Compound  Space group  Case  Functional  Remark  Result  measured
Hg4Pb2SSe5  P3m1  -  HSE06 hybrid DFT  doubtful  hole conductivity effective mass (directional harmonic mean) 1.056 mₑ  -
Ir2TaYSb2  Pmn21  -  HSE06 hybrid DFT  -  formation energy per atom -1.00 eV per atom  -
TiMnCl6  R-3  +3.38% shear strain between [11-20] and [0001]  MACE-MPA-0 (machine-learned potential)  -  E_strain 1.589 meV/atom; shear stress τ 0.625 GPa  -
AlGaMgSe3Te  P1  -  HSE06 hybrid DFT  -  B_0 36 GPa  -
α-PbO2-type tin dioxide  -  -  HSE06 hybrid DFT  -  E_onset (α = 10 μm⁻¹) 5.143 eV; R(589 nm) 9.734 %; refractive index at a wavelength of 589 nm 1.907; imaginary refractive index (589 nm) 0.000; refractive index at a wavelength of 193 nm 2.141; imaginary refractive index (193 nm) 0.307  SnO2 (P42/mnm): refractive index 2.1
Al2CoFe  I41/amd  -  r2SCAN+rVV10  doubtful  mean atomic volume 11.7 Å3/atom  -
KAuCl4  P21/c  -  r2SCAN meta-GGA  -  a-axis lattice constant 8.735 angstrom; lattice parameter b 6.394 angstrom; c-axis lattice parameter 12.23 angstrom; mass per unit volume 3.697 g/cm^3; ⟨d_NN⟩ 2.448 angstrom; interaxial angle β in the conventional cell 96.20 deg  a = 8.619, b = 6.35, c = 12.169 Å (178 K, X-ray diffraction, on the paper's own axes), density 3.75 g/cm³ (monoclinic)
HfGe7N8O4  Imm2  -  DFT (PBEsol)  -  minimum optical phonon frequency ω_min at the Γ point (imaginary modes negative) -644.2 1/cm  -
Ag2SbAsSe4  Imma  -  N12  -  mean atomic volume 22.0 Å3/atom  -
TaScSr2O6  P4/mmm  -  DFT-LDA  doubtful: it includes the strain energy of another functional's geometry  formation energy per atom -3.51 eV per atom  -
Au4NiPt5  P4/mmm  -  PET-OMat-S (machine-learned potential)  -  single-crystal elastic constant C44 38.52 GPa; Poisson's ratio ν_H in the Hill approximation 0.414; isotropic aggregate V_P 3.494 km/s; polycrystalline transverse sound velocity 1.339 km/s; Θ_D (elastic) 179.3 K  -
NbZrHfN3  P3m1  -  WC  -  calculated E_g 0.00 eV  -
Sc2RuAlO6  R-3  -  MACE-MPA-0 (machine-learned potential)  -  Hill shear modulus 65.65 GPa; VRH-averaged elastic modulus E 173.3 GPa; single-crystal elastic constant C11 288.0 GPa; single-crystal elastic constant C12 157.1 GPa; single-crystal elastic constant C13 98.43 GPa; single-crystal elastic constant C33 203.1 GPa  -
RuFeCa3O8  R3m  on the lattice of Ba3FeRuO8  r2SCAN meta-GGA  doubtful  spin polarization ratio near the Fermi energy 61.29 %  -
AlFeU  P-62m  -  r2SCAN meta-GGA  doubtful  D(E) averaged from about 0.2 eV below to about 0.2 eV above E_F 1.246 states/eV per atom; spin polarization ratio near the Fermi energy 47.19 %; largest local magnetic moment (spin contribution) 2.301 μ_B  -
Al5Mn3  Cmmm  -0.75% biaxial strain in the (001) plane  PBEsol+DMFT  -  largest local d moment surviving at long times in the paramagnet 2.264 μ_B; largest unscreened (instantaneous) d-shell local moment 2.754 μ_B  -